First-principles data

CuCs2Cl4 in Pnma
functional: r2SCAN+D4
formation energy per atom: -1.7 eV atom⁻¹

zinc-blende CuCl in F-43m
functional: revTPSS
formation energy per atom: -0.2 eV atom⁻¹
experiment: formation enthalpy = -137 kJ/mol (298 K)

LaIn3 in Pm-3m
functional: PBEsol
formation energy per atom: -0.5 eV atom⁻¹
experiment: formation enthalpy = -49.94 kcal/mol, or -0.5414 eV/atom (AuCu3 type, 298 K, DTA)

beta-FeB in Pnma
functional: revPBE+D3
formation energy per atom: -0.5 eV atom⁻¹
experiment: formation enthalpy = -72.8 kJ/mol (orthorhombic, 298 K)

hexagonal CrSi2
functional: rVV10
formation energy per atom: -0.2 eV atom⁻¹
experiment: formation enthalpy = -100.5 kJ/mol (hexagonal, 298 K)

K2Te in Fm-3m
functional: r2SCAN+rVV10
formation energy per atom: -1.2 eV atom⁻¹

defect chalcopyrite In2HgTe4
functional: r2SCAN+D4
formation energy per atom: -0.4 eV atom⁻¹

ZrB12 in Fm-3m
functional: HSEsol
formation energy per atom: -0.2 eV atom⁻¹

beta-Ge3N4 in P6_3/m
functional: SCAN
formation energy per atom: -0.1 eV atom⁻¹
experiment: Ge3N4 (phase not stated): formation enthalpy = -15.1 kcal/mol (298 K)

TlAgTe2 in I-4m2
functional: r2SCAN, corrected for spin-orbit coupling
formation energy per atom: 0.0 eV atom⁻¹
experiment: formation enthalpy = -62.1 kJ/mol (298 K, EMF)

orthorhombic Ta3N5
functional: LAK
formation energy per atom: -1.3 eV atom⁻¹
experiment: formation enthalpy = -849.8 kJ/mol (powder, high-temperature oxide melt drop solution calorimetry)

spinel Cr2CdO4
functional: SCAN
formation energy per atom: -2.2 eV atom⁻¹

full-Heusler SnHfNi2
functional: revPBE+D3
formation energy per atom: -0.6 eV atom⁻¹

Ni2B in I4/mcm
functional: HSE06+D3
formation energy per atom: -0.3 eV atom⁻¹
experiment: formation enthalpy = -63.8 kJ/mol (tetragonal, 298 K)

WCl6 in R-3
functional: HSE06+D3
formation energy per atom: -0.9 eV atom⁻¹
experiment: formation enthalpy = -0.8921 eV/atom (298 K)

Pb2RbBr5 in I4/mcm
functional: PBE+D3
formation energy per atom: -1.2 eV atom⁻¹